Simulation summary

gadolinium europium oxide Gd2EuO3 (space group Imm2), +4.5% uniaxial strain along [100]
functional: r2SCAN
net magnetic moment μ: 0.00 μB/atom

MgAg2 (space group C2/c)
functional: PBE
minimum Ag–neighbor distance d_min: 2.866 Å

zinc metasilicate (ZnSiO3) (space group Cm)
functional: SevenNet-l3i5+D3(BJ) (machine-learned potential)
heat of formation: -2.02 eV/atom
expt.: ZnSiO3 (phase not stated): formation enthalpy = -294.6 kcal/mol (298 K)

Ni (space group Fm-3m), +1.6% biaxial strain in the (111) plane
functional: PBE
average volume per atom: 11.1 Å³ per atom
expt.: unstrained Ni (Fm-3m): volume = 10.94 Å³/atom (diffraction)

MoSeTe (space group P-6m2), -1% biaxial strain in the (0001) plane
functional: PBE+D3(BJ)
remark: doubtful
static εr: 18.3

TiAlCu2 intermetallic (space group P4mm)
functional: EAM (force field)
remark: doubtful: it relaxed to a cell whose proportions differ from the given one's by over 8%
average volume per atom: 14.7 Å³ per atom
expt.: TiAlCu2 (Fm-3m): volume = 13.66 Å³/atom (diffraction)

MnZnTe2 (space group Cm), -0.75% biaxial strain in the (010) plane
functional: PBE
a-axis lattice constant: 7.465 Å
b-axis length: 4.432 Å
unit-cell parameter c: 7.610 Å
density: 5.241 g/cm3
mean nearest-neighbour (NN) spacing: 2.666 Å
shortest bond length from Zn to its first coordination sphere: 2.661 Å

lanthanum nickel phosphide LaNi2P2 (space group I4/mmm)
functional: PBE
a-axis lattice constant: 4.009 Å
unit-cell parameter c: 9.652 Å
density: 6.812 g/cm3
mean nearest-neighbour (NN) spacing: 2.470 Å
shortest bond length from La to its first coordination sphere: 3.104 Å
d_max from La to its first coordination shell: 3.137 Å
expt.: a = 4.01, c = 9.604 Å (295 K, X-ray diffraction)

gallium monoselenide (GaSe), two-dimensional crystal, +2% biaxial strain in its plane
functional: PBEsol
IP: 5.79 eV

Fe6PtNi intermetallic (space group P4/mmm)
functional: EAM (force field)
remark: doubtful: it relaxed to a cell whose proportions differ from the given one's by over 8%
average volume per atom: 11.5 Å³ per atom

TiMn2 (space group P63/mmc), +1% biaxial strain in the (0001) plane
functional: LDA
average volume per atom: 11.9 Å³ per atom
expt.: unstrained TiMn2 (P63/mmc): volume = 13.27 Å³/atom (diffraction)

rubidium bismuth sulfide RbBiS2 (space group R-3m)
functional: SCAN
conduction-band effective mass: 0.25 m0